Calculated properties

crystal  space group  system  measured  theory  remark  result
trigonal NbTa4TiC6  P3m1, trigonal  neutral missing tantalum atom (site 3 of 4), 48-atom cell  -  r²SCAN  -  mean outward shift of the defect site's first shell of neighbours 0.046 Å; largest shift of a host atom 0.088 Å
monoclinic Cd5S2Se2Te(010) surface  Cm, monoclinic  8.6 Å film  -  HSE06  -  calculated smallest direct gap 2.359 eV
Ti4CoIr3  Cmmm  -  -  PBEsol+DMFT  -  largest lasting moment of a d shell in the paramagnet 1.216 μB; largest instantaneous moment of a d shell 1.678 μB
stannite-type HgCu2SiTe4  -  manganese-for-silicon substitution, 1 in 4  -  HSE06  doubtful: the moment doesn't fit the electron count, so bands are partly filled on this k-mesh  calculated widest gap near the Fermi level 0.357 eV; calculated gap between filled and empty levels 0.000 eV; net spin moment of the cell 3.75 μB; largest spin moment on one atom 4.400 μB
Rb2NiH4  I4/mmm  (100) surface, 5.9 Å film  -  PBEsol  -  surface energy 0.21 J/m²
tetragonal PdPtSi  P4/nmm, tetragonal  neutral platinum on the palladium site, 24-atom cell, from the pure elements  -  PBEsol  -  formation energy 0.19 eV
BaPbI  R-3m  sheet, 2 layers  -  r²SCAN  doubtful  work function 4.63 eV
Y5BSe4  I4/m  neutral Y vacancy (next to 2 B and 4 Se), 40-atom cell, from the pure elements  -  optB88-vdW  doubtful: it includes the strain energy of another functional's geometry  formation energy 2.97 eV
hexagonal Zn4Mg6Sr  P-6m2, hexagonal  aluminum-for-magnesium substitution (12-fold site), 1 in 18  -  HSE06  -  substitution energy 0.00 eV
rhombohedral IGZO (InGaZnO4)  R3m, rhombohedral  tungsten-for-gallium substitution, 1 in 4  undoped InGaZnO4 (R-3m): band gap = 3.27 eV (powder, optical gap)  r²SCAN+rVV10  doubtful: the moment doesn't fit the electron count, so bands are partly filled on this k-mesh  calculated widest gap near the Fermi level 1.689 eV; calculated gap between filled and empty levels 0.000 eV
monoclinic Al3Ga3P5Sb  Cm, monoclinic  magnesium-for-aluminum substitution (site 1 of 3), 1 in 9  -  r²SCAN  -  substitution energy 0.66 eV
trigonal ZrSiC2  P3m1, trigonal  -  -  PBEsol  -  lattice constant a 3.302 Å; lattice constant c 22.24 Å